DFT results

Compound, Space group, Case, experimental value, Method, Remark, Result
Sn3O4, "P2_1/c, No. 14", +0.75% uniaxial strain along [001], -, HSE, -, calculated smallest direct gap 2.795 eV
Ge4SiC3, "Pmm2, No. 25", -, -, evGW0@r2SCAN, -, calculated smallest direct gap 1.220 eV
CH3GeNO, "Pnma, No. 62", -, -, HSE06+D3(BJ), -, calculated smallest direct gap 6.492 eV; hole mass (harmonic mean over directions) 2.486 m_e
BaCaCdP2, Cmc21, -, -, B1WC, -, calculated smallest direct gap 1.792 eV
C2HgN2Se2, "C2/m, No. 12", on the lattice of C2HgN2S2, -, DFT-LDA, -, calculated smallest direct gap 1.957 eV
NbTlF8, "Amm2, No. 38", -, -, DD-r2SCANH, -, calculated smallest direct gap 6.349 eV
GaAgS2, "P3m1, No. 156", -, "GaAgS2 (chalcopyrite, I-42d): band gap = 2.7 eV (298 K)", GLLB-SC, -, calculated smallest direct gap 2.102 eV
Sn4CdZn3As6Sb2, "P1, No. 1", -, -, HSE, -, calculated smallest direct gap 0.389 eV
C16H4Cl4N4, "P-1, No. 2", at 0.5 GPa, -, r²SCAN, -, calculated smallest direct gap 1.780 eV
AuAgRb2Cl5F, "Fmm2, No. 42", on the lattice of Cs2AgAuCl5F, -, HSE, -, calculated smallest direct gap 2.101 eV
Sn2ZrS4Se2, "Cm, No. 8", -, -, HSE06+D3, -, calculated smallest direct gap 1.919 eV; hole mass (harmonic mean over directions) 0.439 m_e
SbIn3S4Te2, Cm, +0.8% uniaxial strain along [001], -, r²SCAN, -, calculated smallest direct gap 1.820 eV
Zn2LuYP2O2, "P2/m, No. 10", -, -, HSE, -, calculated smallest direct gap 1.906 eV; median energy of the optical transitions 5.586 eV
C6Cl4O2, P21/c, -, -, vdW-DF-C09, -, calculated smallest direct gap 1.103 eV
AuCl3, "P2_1/c, No. 14", -, -, GW (G₀W₀@r2SCAN), -, calculated smallest direct gap 3.710 eV
Ti4MgCaO10, "Amm2, No. 38", -0.5% uniaxial strain along [001], -, HSE, -, calculated smallest direct gap 4.702 eV; hole mass (harmonic mean over directions) 2.135 m_e
Ga2Al2In2Te5Se, "Cm, No. 8", +4.5% uniaxial strain along [010], -, HSE06+D3, -, "calculated smallest direct gap 1.328 eV; energy relative to the unstrained cell 10.74 meV/atom; uniaxial stress, positive in tension 2.394 GPa"
ScCl3, "P2_1/c, No. 14", at 8 GPa, -, HSE06+D3(BJ), -, calculated smallest direct gap 4.190 eV; hole mass (harmonic mean over directions) 0.853 m_e
C10H7F2NO3S, "P-1, No. 2", -, -, HSE06+D3, -, calculated smallest direct gap 4.227 eV
Mg2ZnAs2, Ibam, -1.5% uniaxial strain along [001], -, revPBE0, -, calculated smallest direct gap 1.189 eV
NaCl-type CdSe, -, +1.5% uniaxial strain along [001], "unstrained CdSe (α, P63mc): band gap = 1.74 eV (298 K)", HSE, doubtful, calculated smallest direct gap 1.681 eV
CdMg3O4, "Pmmm, No. 47", -, -, r²SCAN, -, calculated smallest direct gap 3.429 eV
NbSc2KO6, "R3, No. 146", -, -, DFT-LDA, -, calculated smallest direct gap 3.600 eV
C2H7N3Se2, "P-1, No. 2", -, -, DD-r2SCANH, -, calculated smallest direct gap 2.734 eV
GaHg2AgTe4, "I-42m, No. 121", "-2.25% biaxial strain in the (001) plane, other dimensions held", -, PBEsol+D3(BJ), doubtful: the gap is so narrow that the bands may be crossed or inverted, calculated smallest direct gap 0.083 eV
Sr2Pb2Mg2P2BiSb, "Cm, No. 8", -, -, HSE, -, calculated smallest direct gap 0.907 eV
Ca2TeF2, "P-3m1, No. 164", -, -, DFT-LDA, -, calculated smallest direct gap 1.213 eV
LuSrF5, "Immm, No. 71", on the lattice of SrScF5, -, HSE, -, calculated smallest direct gap 8.304 eV
Zn4S2SeTe, "Pm, No. 6", -2.4% biaxial strain in the (001) plane, -, evGW0@r2SCAN, -, calculated smallest direct gap 1.981 eV
tetragonal InAgS2, -, -1.5% uniaxial strain along [110], "unstrained InAgS2 (chalcopyrite, I-42d): band gap = 1.87 eV (300 K)", HSE, -, calculated smallest direct gap 1.558 eV; hole mass (harmonic mean over directions) 0.442 m_e
scheelite VScO4, -, -0.5% biaxial strain in the (001) plane, "unstrained VScO4 (I41/amd): optical gap = 3.49 eV (77 K, lowest band of the luminescence excitation spectrum)", SCAN+rVV10, -, calculated smallest direct gap 2.862 eV
CrW2Se4Te2, "P3m1, No. 156", -, -, evGW@r2SCAN, -, calculated smallest direct gap 0.751 eV